Formula	Symmetry	Method	Remark	Calculated bandgap [eV]	experiment
cesium lanthanum telluride CsLaTe2	P63/mmc, No. 194	HSE06	-	2.3	-
BaPd2GeSe4	I-42m	HSE06	-	0.0	-
FrAgTl	P21/m	HSE06	-	0.0	-
calcium copper manganese selenide CaCuMnSe3	P21/m, No. 11	HSE06	-	0.0	-
DyAlO3	Pnma	r2SCAN	4f levels left out	6.4	-
intermetallic Ba12Cu6Al	Im-3, No. 204	r2SCAN	-	0.0	-
C12H12CuN2O6S	C2/c, No. 15	HSE06	-	3.5	-
intermetallic TaMo2Cr	F-43m, No. 216	r2SCAN	-	0.0	-
AlBaSbSe4	P21/m, No. 11	r2SCAN+rVV10	-	1.9	-
Rb3HTe	Pm-3m, No. 221	HSE06	-	3.6	-
sodium bismuth oxide Na5BiO5	C2/m, No. 12	r2SCAN	-	1.5	-
lithium neodymium yttrium selenide Li3NdY2Se6	C2/m, No. 12	HSE06	4f levels left out	2.3	-
La3Mg	Imm2	r2SCAN	-	0.0	-
intermetallic UFe8Al4	I4/mmm, No. 139	r2SCAN	-	0.0	-
intermetallic BaCaSn	Pnma, No. 62	GW (G0W0 from r2SCAN)	-	0.8	-
pentacene (C22H14)	P21, No. 4	HSE06	-	3.0	optical gap = 3.2 eV (20 K, transmission EELS)
strontium stannate (SrSnO3)	P4/mbm, No. 127	HSE06	-	3.4	SrSnO3 (Pnma): optical gap = 3.88 eV (298 K, direct allowed, undoped sample, UV-visible absorption)
barium zirconium sulfide BaZr2S4	Cmcm, No. 63	HSE06	-	0.0	-
lanthanum manganese iron carbide LaMnFeC2	I-4m2, No. 119	HSE06	-	0.0	-
FrFeP	C2/m	HSE06	-	0.0	-
Ba2NbN3	C2/c	HSE06	-	2.9	-
Y3ScP4	Cmmm	HSE06	-	0.0	-
BaLiSbCl6	P312, No. 149	HSE06	-	4.1	-
barium scandium oxide Ba3Sc4O9	R-3, No. 148	GW (G0W0 from r2SCAN)	-	5.6	-